First-principles data

orthorhombic C<sub>10</sub>H<sub>6</sub>As<sub>4</sub>Se<sub>4</sub> (#69) by HSE06+D3(BJ) => calculated E<sub>g</sub> 0.6 eV
hexagonal Ba<sub>3</sub>As<sub>2</sub>P (#189) by PBEsol+D3 (remark: doubtful: it includes the strain energy of another functional's geometry) => ΔE<sub>f</sub> -1.1 eV per atom
monoclinic MgPb<sub>3</sub>S<sub>4</sub> (#12), -1% isotropic strain within the (001) plane by DFT (r2SCAN) => atomic volume 24 Å³/atom
rhombohedral ordered HgS<sub>0.25</sub>Se<sub>0.5</sub>Te<sub>0.25</sub> (#160), -1.5% isotropic strain within the (10-10) plane by Stillinger-Weber (force field) => strain energy E<sub>s</sub> 2.999 meV atom⁻¹, average in-plane normal stress (+ tensile, − compressive) -1.124 GPa
hexagonal CsTiI<sub>3</sub> (#194), +2% isotropic strain within the (10-10) plane by MS-PBEl => spin polarization near the Fermi level 99.99 %, max. atomic spin moment m<sub>s</sub> 1.570 Bohr magnetons
rhombohedral PtP (#166) by DFT (PBEsol) => atomic volume 16 Å³/atom
tetragonal LaCr<sub>2</sub>Si<sub>2</sub> (#139), uniaxial strain ε = -1.6% along [110] by DFT (PBEsol) => atomic volume 17 Å³/atom
orthorhombic C<sub>6</sub>H<sub>2</sub>Br<sub>2</sub>N<sub>2</sub>O (#19) by r²SCAN+D3(BJ)-ATM => atomic volume 14 Å³/atom [observed: volume = 13.87 Å³/atom (200 K, diffraction)]
Mg2Cd5Te7 (R3m), +0.75% biaxial strain in the (0001) plane by DFT (r2SCAN) => m<sub>h</sub>* (harmonic average over directions) 0.292 mₑ, strain energy E<sub>s</sub> 0.730 meV atom⁻¹, average in-plane normal stress (+ tensile, − compressive) 0.531 GPa
rhombohedral ordered In<sub>0.8</sub>Al<sub>0.2</sub>P<sub>0.8</sub>As<sub>0.2</sub> (#160) by hybrid DFT (HSE06) => calculated lowest direct band-gap energy E<sub>dir</sub> 1.301 eV
Al6Si5 (R-3c), at 5 GPa by hybrid DFT (HSE06) => ΔV/V -5.231 %
trigonal Ti<sub>3</sub>Al<sub>3</sub>CN<sub>5</sub> (#156) by hybrid DFT (HSE06) (remark: doubtful: it includes the strain energy of another functional's geometry) => ΔE<sub>f</sub> -1.4 eV per atom